Cu3Se2 (R32, #155) by WC => formation energy -0.02 eV per atom; vs experiment: Cu3Se2 (P-421m): formation enthalpy = -98.9 kJ/mol (powder, 298.15 K, calorimetry)
AsGa7P2Sb4 (R3m, #160) by PET-OMAD-S (machine-learned potential) => elastic constant C44 27.16 GPa, Poisson's ratio (Hill average) 0.273, Vickers hardness (empirical estimate) 4.580 GPa, longitudinal speed of sound in a polycrystal 4.300 km/s, transverse speed of sound in a polycrystal 2.404 km/s, elastic Debye temperature 272.0 K
K2Se4TlV (I-42m, #121), at 1.5 GPa by r²SCAN => static dielectric constant 12.8
AlCo2NbNiTi (C2/m, #12) by vdW-DF-cx (remark: doubtful: it includes the strain energy of another functional's geometry) => energy of mixing from Ti2Co2NiAl and Nb2Co2NiAl in the Cmmm structure 30.26 meV/atom
BeSe2TeZn2 (P3m1, #156) by LDA => formation energy -0.57 eV per atom
AgBr4Cl4Cu3 (C2/m, #12) by LDA => density of states within about 0.4 eV of the Fermi level 0.942 states/eV per atom, largest spin moment on one atom 0.001 μB
AuCu2La (R3m, #160) by r²SCAN (remark: without LO-TO splitting) => highest zone-center phonon 196 cm⁻¹
TiSi2C3 (P3m1) by PBEsol => volume 11.2 Å³ per atom
PbBiO2I (I4mm) by HSE06 => calculated band gap 2.63 eV; vs experiment: PbBiO2I (tetragonal, I4/mmm): band gap = 1.92 eV (powder, UV-Vis diffuse reflectance)
Nb3Ir2NiZnAl2 (Amm2) by MACE-MPA-0 (machine-learned potential) => lowest optical phonon at the zone centre (negative if imaginary) 69.14 cm⁻¹
CHf4N3 (Pmmm, #47) by PET-OMat-S (machine-learned potential) => volume 11.9 Å³ per atom
ordered VS1.5Te0.5 (P3m1, #156) by PBEsol (remark: doubtful: it includes the strain energy of another functional's geometry) => formation energy -0.82 eV per atom
MgSiO3 (C2/m), +2.4% biaxial strain in the (001) plane by PET-OMAD-S+D3(BJ) (machine-learned potential) => energy relative to the unstrained cell 10.73 meV/atom, mean in-plane stress, positive in tension 6.835 GPa
ordered CoPSe0.25S0.75 (R3, #146), +2.4% biaxial strain parallel to (10-10) by r²SCAN => lattice constant c 9.638 Å, density 5.279 g/cm³, mean distance to the nearest neighbour 2.211 Å, shortest distance from Co to its first shell of neighbours 2.215 Å, longest distance from Co to its first shell of neighbours 2.364 Å, strain normal to the (10-10) plane -1.016 %
Ca2Cu3 (Immm, #71) by PET-OMat-S (machine-learned potential) => lowest optical phonon at the zone centre (negative if imaginary) 87.98 cm⁻¹
nisbite (NiSb2) by r²SCAN => electron-phonon coupling constant λ 0.281, electrons' mean free path at 300 K 12.12 nm